{"formula": "Ni2NbAl", "sg": "Fm-3m", "xc": "vdW-DF3-opt2", "formation energy [eV/atom]": -0.45}
{"formula": "CsCuZrS3", "sg": "#63", "xc": "MS2", "formation energy [eV/atom]": -1.38}
{"formula": "cubic ZrO2", "sg": "Fm-3m", "measured": "ZrO2 (phase not stated): formation enthalpy = -258.2 kcal/mol (298 K)", "xc": "BLYP", "formation energy [eV/atom]": -3.48}
{"formula": "CeWO4Cl", "sg": "#7", "xc": "MS2", "formation energy [eV/atom]": -2.64}
{"formula": "chalcopyrite silver thiogallate", "sg": "#122", "measured": "formation enthalpy = -302.8 kJ/mol (298 K, EMF)", "xc": "BLYP", "formation energy [eV/atom]": -0.55}
{"formula": "cubic perovskite potassium manganese trifluoride", "sg": "#221", "xc": "vdW-DF2", "formation energy [eV/atom]": -2.90}
{"formula": "CrB-type HfPt", "measured": "formation enthalpy = -226 kJ/mol (experimental value quoted from Gachon et al.)", "xc": "DFT (PBEsol)", "formation energy [eV/atom]": -1.11}
{"formula": "CaO (quicklime)", "measured": "formation enthalpy = -3.291 eV/atom (cubic, 298 K)", "xc": "revPBE+D3", "formation energy [eV/atom]": -3.07}